Calculated properties

Formula  Space group  Case  observed  Theory  Remark  Result
orthorhombic CsKPdCl4  Pmmm  +1.5% biaxial strain in the (001) plane  -  LAK  -  theoretical Eg (direct) 2.025 eV
orthorhombic MgSiN2  Pna21  +1.6% biaxial strain in the (001) plane, other dimensions held  MgSiN2 (Pna21): smallest direct gap = 6.35 eV (film, optical transmittance)  PBEsol  -  theoretical Eg (direct) 4.175 eV
trigonal InGa2N3  P3m1  -  -  HSE06  -  theoretical Eg (direct) 1.668 eV
cubic KNa2Sb  Fm-3m  -0.8% biaxial strain in the (001) plane  KNa2Sb (cubic, Fm-3m): band gap = 1.0 eV (p-type photocathode)  GW (G0W0 from PBE)  -  theoretical Eg (direct) 1.627 eV
chalcostibite CuSbS2  Pnma  -1.2% biaxial strain in the (100) plane  unstrained CuSbS2 (Pnma): smallest direct gap = 1.6 eV (300 K, optical absorption)  HSE06  -  theoretical Eg (direct) 1.718 eV
tetragonal Sr2H2BrI  P4mm  -  -  HSE06  -  theoretical Eg (direct) 4.689 eV; harmonic average of the effective mass of holes over crystal directions 0.670 m0; Voigt–Reuss–Hill shear modulus 13.42 GPa; Young's modulus (Voigt–Reuss–Hill average) 32.54 GPa; elastic stiffness coefficient c11 63.71 GPa; elastic stiffness coefficient c12 13.40 GPa
trigonal Pb2SnSTe2  P3m1  at 1.5 GPa  -  LDA (VWN)  -  theoretical Eg (direct) 0.239 eV
MgZnO2  Cmmm  +1.5% biaxial strain in the (001) plane  MgZnO2 (alloy, P63mc): band gap = 4.5 eV (film)  r2SCAN0  -  theoretical Eg (direct) 4.799 eV
NaCdTeI  R3m  -  -  WC  -  theoretical Eg (direct) 1.296 eV
monoclinic CsI2  C2/m  +2% biaxial strain in the (100) plane, other dimensions held  -  DD-r2SCANH  -  theoretical Eg (direct) 3.361 eV
monoclinic Mg2ZnHg3Se3Te3  Cm  -  -  HISS  -  theoretical Eg (direct) 1.182 eV
MgSiO3  R3c  at 6 GPa  MgSiO3 (enstatite, Pbca) at ambient pressure: band gap = 8.8 eV (300 K, normal-incidence specular reflectance)  M06  -  theoretical Eg (direct) 8.963 eV
rhombohedral MgCN2  R-3m  -  -  PBEsol  -  theoretical Eg (direct) 1.077 eV
Na4ZnAs2  R-3m  -0.8% biaxial strain in the (0001) plane  -  r2SCAN  -  theoretical Eg (direct) 1.166 eV
ThOsH6  R-3m  -  -  PBEsol+SOC  -  theoretical Eg (direct) 2.322 eV
Ga3Al4Sb7  I-4m2  -  -  LDA  -  theoretical Eg (direct) 0.540 eV
trigonal LiTlZrF6  P312  -  -  HSE06  -  theoretical Eg (direct) 6.874 eV
monoclinic YPb2SbO6  C2/m  +4.5% shear strain between [001] and [010]  -  PBEsol  -  theoretical Eg (direct) 2.337 eV
Rb6H4IBr  C2/m  on the lattice of Cs6H4IBr  -  HSE06  -  theoretical Eg (direct) 3.965 eV
4H-ZnS  -  +0.5% uniaxial strain along [0001]  unstrained ZnS (4H, P63mc): band gap = 3.85 eV  LDA  -  theoretical Eg (direct) 2.168 eV
tetragonal Zn5S4Te  I-4m2  -  -  TM  doubtful: the cell isn't fully relaxed  theoretical Eg (direct) 1.368 eV
monoclinic CuCdAlS3  Cm  -  -  r2SCAN  -  theoretical Eg (direct) 1.104 eV
As2SSe2  R-3m  -  -  HSE06+D3  -  theoretical Eg (direct) 0.957 eV
monoclinic CsKAg2ZrS4  P2  -  -  HSE06  -  theoretical Eg (direct) 3.476 eV